Simulation summary

L12 VRh3 by r2SCAN -> lattice constant a 3.774 Å; vs measured: a = 3.795 Å (L1_2)
SrLaY2Co (P2/m), point defect Sc_La, 1 out of 6 by r2SCAN -> lattice constant a 5.279 Å, lattice constant b 5.528 Å, lattice constant c 5.532 Å, mean distance from the doped site to its 2 nearest neighbours 2.587 Å, change in volume per atom -1.988 %
Zr2C (P-3m1) by r2SCAN -> lattice constant a 3.331 Å, lattice constant c 5.453 Å
CaV2O6 (C2/m), point defect Te_V, 25% Te doping by PBEsol -> lattice constant a 10.12 Å, lattice constant b 3.717 Å, lattice constant c 7.251 Å, mean distance from the doped site to its 5 nearest neighbours 1.987 Å
Pb3Cd2S5 (C2/m) by r2SCAN -> lattice constant a 7.053 Å, lattice constant b 4.072 Å, lattice constant c 16.84 Å
LiSH (Ama2) by HSE06 -> lattice constant a 6.135 Å, lattice constant b 5.584 Å, lattice constant c 5.517 Å, density 1.406 g/cm³, mean distance to the nearest neighbour 1.722 Å, mean distance from S to its nearest neighbour 1.339 Å; vs measured: a = 6.157, b = 5.618, c = 5.515 Å (diffraction, on the paper's own axes); LiSH (P42/mmc): density = 1.38 g/cm³
Nb5Sn (C2/m), point defect Sb_Sn, 1 out of 4 by r2SCAN -> lattice constant a 4.605 Å, lattice constant b 13.81 Å, lattice constant c 3.493 Å, mean distance from the doped site to its 14 nearest neighbours 3.088 Å, change in volume per atom -0.015 %
stannite Cu2HgSnS4, point defect Al_Cu, 25% Al doping by r2SCAN -> lattice constant a 5.579 Å, lattice constant c 11.55 Å, mean distance from the doped site to its 4 nearest neighbours 2.287 Å, change in volume per atom 5.362 %
Y3Sc2AlN6 (Cm) by r2SCAN -> lattice constant a 14.65 Å, lattice constant b 3.256 Å, lattice constant c 6.526 Å, β of the conventional cell 102.4 °
CuSnSb (P3m1) by r2SCAN -> lattice constant a 4.146 Å, lattice constant c 4.820 Å
Y2MnSnO6 (R3), point defect Bi_Y (site 2 of 2), 1 out of 8 by r2SCAN -> lattice constant a 5.607 Å, lattice constant c 14.47 Å, mean distance from the doped site to its 6 nearest neighbours 2.367 Å, change in volume per atom 0.481 %
Y5AuTe4, film with its surfaces parallel to the (001) planes, ~9 Å thick, indexed on the ordered crystal's axes by PBEsol -> lattice constant a 9.544 Å, mean distance to the nearest neighbour 2.916 Å, height between the outermost atoms 6.487 Å
CaGa4O7 (C2/c), As substituting for O (site 3 of 4), 1 in 14 by r2SCAN -> lattice constant a 13.20 Å, lattice constant b 9.291 Å, lattice constant c 5.761 Å, mean distance from the doped site to its 2 nearest neighbours 2.349 Å, change in volume per atom 3.908 %
Mn2Sb2O7 (Fd-3m) by r2SCAN (remark: not the ground state) -> lattice constant a 10.15 Å; vs measured: a = 10.107 Å (neutron powder diffraction)
Fe10Si (C2/m) by r2SCAN -> lattice constant a 11.75 Å, lattice constant b 4.026 Å, lattice constant c 6.204 Å, density 7.670 g/cm³, mean distance to the nearest neighbour 2.448 Å, β of the conventional cell 120.1 °
Ti2Si (I4/mcm) by r2SCAN -> lattice constant a 6.139 Å, lattice constant c 4.920 Å, density 4.435 g/cm³, mean distance to the nearest neighbour 2.574 Å, mean distance from Ti to its 15 nearest neighbours 2.980 Å
ThOI2 (R3m) by r2SCAN+D3(BJ) -> lattice constant a 4.034 Å, lattice constant c 24.66 Å
A15 Nb3Sn, point defect Mo_Nb, 1 out of 24 by r2SCAN -> lattice constant a 5.294 Å, mean distance from the doped site to its 14 nearest neighbours 3.056 Å, change in volume per atom -0.569 %
SrRh6As4 (P-6m2), Bi substituting for As (9-fold site), 1 in 12 by r2SCAN -> lattice constant a 7.307 Å, lattice constant c 3.860 Å, mean distance from the doped site to its 9 nearest neighbours 2.681 Å, change in volume per atom 2.454 %
CmPt2 (Fd-3m) by PBEsol -> lattice constant a 7.629 Å
CoPtNi2Ge2 (P4mm) by r2SCAN -> lattice constant a 3.547 Å, lattice constant c 6.106 Å, density 11.17 g/cm³, mean distance to the nearest neighbour 2.348 Å, mean distance from Ge to its 9 nearest neighbours 2.462 Å
Co7Pd4Ni3 (P3m1), point defect Zn_Co (site 1 of 7), 14.3% Zn doping by r2SCAN -> lattice constant a 2.602 Å, lattice constant c 29.36 Å, mean distance from the doped site to its 12 nearest neighbours 2.602 Å, change in volume per atom 1.806 %
ilmenite ZnSnO3, point defect Co_Sn, 1 out of 8 by r2SCAN -> lattice constant a 5.267 Å, lattice constant c 14.03 Å, mean distance from the doped site to its 6 nearest neighbours 1.999 Å, change in volume per atom -1.422 %
ScAlN2 (P3m1) by r2SCAN -> lattice constant a 3.305 Å, lattice constant c 10.47 Å, density 3.351 g/cm³, mean distance to the nearest neighbour 1.953 Å, shortest distance between two atoms 1.876 Å